Simulation summary

| Compound | Symmetry | Case | Method | Result | experimental value |
|---|---|---|---|---|---|
| SbAsTe3 | C2/m, #12 | nanosheet, number of layers: 1 | HSE03 | calculated lowest direct band-gap energy E_dir 0.646 eV | - |
| TlSe-type In0.5Ga0.5Te | - | (100) face, thickness t = 12.4 Å | TM | calculated lowest direct band-gap energy E_dir 0.293 eV | - |
| Rb2ZrCl4Br2 | C2/m, #12 | (010) face, thickness t = 10.9 Å | HSE06 | calculated lowest direct band-gap energy E_dir 4.528 eV | bulk Rb2ZrCl4Br2 (alloy, Fm-3m): optical gap 3.78 eV (optical band gap) |
| ZnIn4P4S | R3m, #160 | (11-20) face, thickness t = 6.2 Å | HSE06 | calculated lowest direct band-gap energy E_dir 1.406 eV | - |
| Sr2MgSb2 | Cmc21, #36 | (100) face, thickness t = 4.7 Å | r2SCAN | calculated lowest direct band-gap energy E_dir 0.815 eV | - |
| PbSnO3 | R-3 | (11-20) surface, 8.2 Å film | HSE06 | calculated lowest direct band-gap energy E_dir 4.163 eV | bulk PbSnO3 (Fd-3m): band gap 2.8 eV (powder, UV-vis diffuse reflectance) |
| CdZn4S2Se3 | Imm2, #44 | (100) face, thickness t = 5.9 Å | r2SCAN+D3(BJ)-ATM | calculated lowest direct band-gap energy E_dir 2.291 eV | - |
| Li2HCl | R-3m, #166 | (11-20) face, thickness t = 11.6 Å | HSE06@PBE | calculated lowest direct band-gap energy E_dir 4.764 eV | - |
| ordered MoS1.5Te0.5 | P2/m, #10 | nanosheet, N = 2 layers | HSE06+D3 | calculated lowest direct band-gap energy E_dir 1.985 eV | - |
| Cs2RbScF6 | - | (110) surface slab, approximately 13 Å thick, indexed in the unit cell of the ordered structure | HSE06 | calculated lowest direct band-gap energy E_dir 7.370 eV | - |
| BaCaCdSb2 | Cmc21, #36 | - | PBEsol | calculated lowest direct band-gap energy E_dir 0.487 eV | - |
| BaI4 | P-1, #2 | - | HSE06 | calculated lowest direct band-gap energy E_dir 2.516 eV | - |
| Ba2BiNbO6 | C2/m, #12 | (010) face, thickness t = 9.0 Å | HSE06 | calculated lowest direct band-gap energy E_dir 1.635 eV | Ba2BiNbO6 (double perovskite, R-3): smallest direct gap 3.24 eV (film, UV-vis transmission and reflection) |
| Ag2GeSTe2 | Cmc21, #36 | (010) face, thickness t = 7.3 Å | HSE06 | calculated lowest direct band-gap energy E_dir 1.487 eV | - |
| Mg2Zn3S3Te2 | R3m, #160 | (11-20) face, thickness t = 4.1 Å | HSE06 | calculated lowest direct band-gap energy E_dir 3.900 eV | - |
| SrBiBS4 | C2/m | (001) surface, 14.6 Å film | r2SCAN+D3(BJ)-ATM+SOC | calculated lowest direct band-gap energy E_dir 2.225 eV | - |
| InBiTe2 | R3m, #160 | - | HSE06 | calculated lowest direct band-gap energy E_dir 0.544 eV; harmonic average of the effective mass of holes over crystal directions 0.186 m0 | - |
| ordered Cs0.4Li0.6I | C2/m, #12 | (010) face, thickness t = 7.0 Å | HSE06 | calculated lowest direct band-gap energy E_dir 4.389 eV | - |
| Li2TlCl3 | Immm, #71 | - | r2SCAN | calculated lowest direct band-gap energy E_dir 4.424 eV | - |
| AgHgSI | P212121, #19 | (010) face, thickness t = 3.8 Å | GW (G0W0 from PBE) | calculated lowest direct band-gap energy E_dir 4.204 eV | - |
| CdClI | P21/m | sheet, 1 layer | HISS | calculated lowest direct band-gap energy E_dir 4.419 eV | - |
| CsCdAs | P4/nmm | (100) surface, 9.2 Å film | r2SCAN | calculated lowest direct band-gap energy E_dir 0.792 eV | - |
| SrZnF4 | I41/a, #88 | (001) face, thickness t = 5.8 Å | HSE06 | calculated lowest direct band-gap energy E_dir 7.263 eV | - |
| 4H-germanium | - | (10-11) face, 10.9 Å thick hydrogen-passivated film | PBEsol | calculated lowest direct band-gap energy E_dir 0.792 eV | - |
| MgLaNO | Pca21, #29 | (100) face, thickness t = 8.5 Å | HSE06 | calculated lowest direct band-gap energy E_dir 2.598 eV | - |
| ordered MoSe0.5Te1.5 | C2/m, #12 | nanosheet, number of layers: 1 | HSE12 | calculated lowest direct band-gap energy E_dir 1.736 eV | - |
| ordered Cd0.5Zn0.5O | Pna21, #33 | (010) face, thickness t = 3.4 Å | HSE06 | calculated lowest direct band-gap energy E_dir 3.434 eV | - |
| Cs2PdTeO6 | P-3m1, #164 | (11-20) face, thickness t = 6.4 Å | PBEsol | calculated lowest direct band-gap energy E_dir 2.321 eV | - |
| SrZnO2 (strontium zinc oxide) | Pna21, #33 | (010) face, thickness t = 10.8 Å | vdW-DF-cx | calculated lowest direct band-gap energy E_dir 2.239 eV | SrZnO2 (Pnma): band gap 3.95 eV (nanostructure, optical absorption edge) |
| ordered Na0.5Li0.5O | P63/mmc, #194 | (11-20) face, thickness t = 8.2 Å | WC | calculated lowest direct band-gap energy E_dir 1.574 eV | - |
| Zn2In2O5 | R3m, #160 | - | HSE06 | calculated lowest direct band-gap energy E_dir 2.469 eV | - |
| La2O3 (lanthanum oxide) | R-3c, #167 | (0001) face, thickness t = 10.3 Å | optB86b-vdW | calculated lowest direct band-gap energy E_dir 1.535 eV | La2O3 (C-form, Ia-3): optical gap 5.6 eV (film, onset of strong absorption, UV absorption edge) |